Compound	Symmetry	System	Functional	Remark	Result	measured
CsAsCl4	Cmmm, orthorhombic	-	r2SCAN meta-GGA	-	calculated energy band gap 2.20 eV	-
BaSr2PAs	P4mm, tetragonal	-	PET-OMat-S+D3(BJ) (machine-learned potential)	-	volume 40.1 A^3/atom	-
MoSiC2	P3m1, trigonal	-	MACE-MPA-0 (machine-learned potential)	-	E_form 0.09 eV atom⁻¹	-
ReO3-type tungsten trioxide	-	+2.4% uniaxial strain along [111]	DFT-LDA	-	calculated energy band gap 0.49 eV	unstrained WO3 (P21/c): band gap 2.62 eV
AgSbF2Br2	Pmn21	-	DFT-LDA	doubtful	directionally averaged hole effective mass (harmonic mean) 1.278 m₀	-
Heusler TiAlRu2	Fm-3m, cubic	-	GGA-PBEsol	without LO-TO splitting	highest optical phonon frequency at Γ 333 1/cm	-
HfNb3O8	Immm, orthorhombic	-0.8% biaxial strain in the (001) plane	GGA-PBEsol	-	volume 11.7 A^3/atom	-
AgAu4Al	P-6m2, hexagonal	-	BLYP	-	E_form -0.15 eV atom⁻¹	-
Ba2ZrNbO6	P4/mmm	-	GGA-PBE	-	ρ 6.291 g/cc; average nearest-neighbour interatomic distance 2.247 Å; a-axis lattice constant 4.181 Å; c-axis lattice parameter 8.378 Å; average of the 6 shortest interatomic distances from the Nb site 2.075 Å	-
δ-tungsten mononitride	-	-1.6% biaxial strain in the (0001) plane	revPBE	-	near-Fermi-level density of states (DOS, window half-width ≈ 0.2 eV) 0.500 states/eV per atom; avg. Fermi velocity v_F 7.387 10⁵ m/s	-
GaTaAs2Br2	Pm, monoclinic	-	PET-MAD-S 1.6+D3(BJ) (machine-learned potential)	-	volume 23.4 A^3/atom	-
Na2W3O9	P-3m1, trigonal	-	GGA-PBE	doubtful: it includes the strain energy of another functional's geometry	E_form -2.24 eV atom⁻¹	-
ordered MoSe1.5Te0.5	P-3m1, trigonal	P-3m1 order with 24% unlike pairs	LDA (VWN)	doubtful: it includes the strain energy of another functional's geometry	energy relative to the P3m1 ordering with 6% unlike pairs 1.045 meV/atom	-
ordered Mg0.25Cd0.5Zn0.25Se	Amm2, orthorhombic	-	HSE06@PBE	-	calculated energy band gap 1.97 eV	-
AuCuSn2	R3, rhombohedral	+1% biaxial strain in the (0001) plane	r2SCAN meta-GGA	-	out-of-plane strain normal to (0001) -0.614 %	-
Rh2O3(II)-type gallium oxide	-	-1.2% biaxial strain in the (001) plane	GGA-PBEsol	-	calculated energy band gap 2.53 eV	unstrained Ga2O3 (beta, monoclinic, C2/m): band gap 4.85 eV